hexagonal magnesium aluminum boride (MgAlB4) (P6/mmm), (11-20)-oriented surface, 7.6 Å film
functional: r2SCAN
density of states within about 0.2 eV of the Fermi energy: 0.202 states/eV per atom

rhombohedral niobium gold carbide (Nb2AuC) (R3m), (11-20)-oriented surface, 4.7 Å film
functional: BLYP
density of states within about 0.2 eV of the Fermi energy: 0.726 states/eV per atom

tetragonal UAs2 (uranium diarsenide) (P4/nmm)
functional: HSE06
density of states within about 0.2 eV of the Fermi energy: 0.311 states/eV per atom
spin polarization near E_F: 29.18 %
maximum site-projected spin moment: 1.839 μB
lab value: ordered moment 1.61 μB (for U)

rhombohedral zirconium vanadium carbide (ZrV3C4) (R-3m), (11-20)-oriented surface, 6.0 Å film
functional: r2SCAN
density of states within about 0.2 eV of the Fermi energy: 0.508 states/eV per atom